Computed values

[DFT (LDA)] InScAl₃N₅ (R3m), +1.2% uniaxial strain along [0001]: atomic volume = 12.0 Å^3/atom
[HSE06+D3(BJ)] Hf3S2Se2Te2 (P3m1), -0.75% biaxial strain in the (0001) plane: atomic volume = 24.1 Å^3/atom
[HISS+SOC] MgTa2Ti (P4/mmm): atomic volume = 18.5 Å^3/atom
[MACE-MPA-0 (machine-learned potential)] Al₃BN₂P₂ (P4̄m2): compression modulus = 126 GPa
[hybrid DFT (HSE06)] CsKPdGe2 (P-6m2), +2% biaxial strain in the (10-10) plane, other dimensions held (remark: without LO-TO splitting): highest-frequency Γ mode without LO–TO splitting = 371 cm^-1
[DFT (PBEsol)] β-cristobalite silicon(IV) oxide (I4̄2d) (remark: doubtful: two programs disagree under PBEsol): isotropic average of the lattice thermal conductivity tensor at 300 K = 10.20 W m⁻¹ K⁻¹, in-plane (⊥ c) lattice thermal conductivity at 300 K = 10.53 W m⁻¹ K⁻¹, lattice thermal conductivity κL along c at 300 K = 9.546 W m⁻¹ K⁻¹, mean κ_lat of the monoisotopic crystal at T = 300 K = 10.22 W m⁻¹ K⁻¹; vs expt.: SiO2 (P3221): thermal conductivity 10.4 W/(m K) (along c, 300 K, TPRC recommended value from measurements); SiO2 (amorphous, fused silica): thermal conductivity 1.4 W/(m K) (bulk); SiO2 (low quartz, P3121): thermal conductivity 6.5 W/(m K) (single crystal, in the basal plane, 298 K)
[hybrid DFT (HSE06)] BSi2As (I-42d), +1.5% biaxial strain in the (001) plane, other dimensions held: calculated electronic band gap = 0.68 eV
[HISS+SOC] BaCu₂Se₂ (P3̄m1): lowest zone-centre optic mode frequency (negative when imaginary) = 47.19 cm^-1
[DFT (PBEsol)] ScZrSnC (P-6m2): lowest zone-centre optic mode frequency (negative when imaginary) = 63.21 cm^-1, phonon contribution to the basal-plane electrical resistivity at 300 K = 13.31 μΩ cm, phonon-induced electrical resistivity in the c direction at 300 K = 68.09 μΩ cm, electron-phonon interaction constant lambda = 0.241, electron mean free path at 300 K = 10.67 nm
[PET-OMAD-S (machine-learned potential)] La₂Ag₄Zn₃In (Amm2) (remark: doubtful: it relaxed to a cell whose proportions differ from the given one's by over 8%): enthalpy of formation = -0.23 eV/atom
[DFT (r2SCAN)] CaAuSi (Pmma): ρ = 6.637 g/cm^3, average nearest-neighbor distance = 2.610 angstrom, unit-cell edge length a = 3.919 angstrom, b = 4.249 angstrom, c-axis lattice parameter = 7.966 angstrom, mean bond length between the Ca site and its 14 nearest neighbours = 3.350 angstrom
[hybrid DFT (HSE06)] Sr₂GaO₄ (I4/mmm): atomic volume = 13.6 Å^3/atom